LiNbO3 [C2/m, No. 12], under biaxial strain of -1% in the (001) plane by MACE-MPA-0+D3(BJ) (machine-learned potential) -> V/N 12 Å³ per atom; vs measured: unstrained LiNbO3 (R3c): volume = 10.55 Å³/atom (diffraction)
Pt [Fm-3m, No. 225] by vdW-DF-cx -> V/N 15 Å³ per atom; vs measured: volume = 15.09 Å³/atom (diffraction)
Pb2SeTe [R-3m, No. 166] by GGA-PBEsol -> V/N 31 Å³ per atom
Mo4IrPt2Ag [Pmm2, No. 25], under biaxial strain of -0.75% in the (001) plane by r²SCAN -> V/N 15 Å³ per atom
Ba2ZrGeO6 [Fm-3m, No. 225] by PET-OMAD-S (machine-learned potential) -> V/N 13 Å³ per atom
HfZrNb2N4 [Pmm2, No. 25], under biaxial strain of -2% in the (001) plane by PET-OMat-S (machine-learned potential) -> V/N 11 Å³ per atom
In3GaTe4 [I422] by optB88-vdW -> V/N 33 Å³ per atom
MnFeCo6 [P4/mmm, No. 123], under biaxial strain of -1.6% in the (110) plane by MEAM (force field) -> V/N 11 Å³ per atom
VPtNi [Imm2], +1% uniaxial strain along [100] by MACE-MPA-0 (machine-learned potential) -> V/N 13 Å³ per atom
TaW3S6Te2 [P-6m2], -1.5% biaxial strain in the (0001) plane by PBE+D3(BJ) -> V/N 19 Å³ per atom
CoAgCu [P3m1, No. 156], under biaxial strain of -4.5% in the (0001) plane by GGA-PBEsol -> V/N 12 Å³ per atom
gray antimony (Sb), uniaxially strained by -2.25% along [1-100] by WC -> V/N 30 Å³ per atom; vs measured: unstrained Sb (R-3m): volume = 29.96 Å³/atom (4 K, diffraction)
Hg4S2SeTe [P3m1, No. 156] by r²SCAN -> V/N 29 Å³ per atom
ScSn2TaO6 [Pmm2, No. 25] by GGA-PBEsol -> V/N 14 Å³ per atom
MoRu [P-6m2, No. 187], uniaxially strained by +2% along [11-20] by MACE-MPA-0 (machine-learned potential) -> V/N 15 Å³ per atom
L12 Au3Ag by EAM (force field) -> V/N 17 Å³ per atom
wurtzite ZnS [P63mc], -1% biaxial strain in the (0001) plane by r²SCAN -> V/N 19 Å³ per atom; vs measured: unstrained ZnS (P63mc): volume = 19.81 Å³/atom (diffraction)
TiIn2Bi2As [P-6m2, No. 187] by PBE+D3(BJ) (remark: not the ground state) -> V/N 33 Å³ per atom
Zr3N2 [R3m, No. 160] by r2SCAN+rVV10 -> V/N 15 Å³ per atom
RbPbCl3 [Pm-3m, No. 221], P = 2 GPa by PET-OMat-S (machine-learned potential) -> V/N 34 Å³ per atom
O3-NaTiS2 by optB88-vdW -> V/N 18 Å³ per atom; vs measured: volume = 17.87 Å³/atom (diffraction)
InSbTe3 [R3m, No. 160] by PBE+D3(BJ) -> V/N 31 Å³ per atom
Ti4MoN5 [C2/m], -2% biaxial strain in the (001) plane by GGA-PBEsol -> V/N 9 Å³ per atom
CdSnSiGeO7 [P1], +1% biaxial strain in the (001) plane by SevenNet-0+D3(BJ) (machine-learned potential) -> V/N 13 Å³ per atom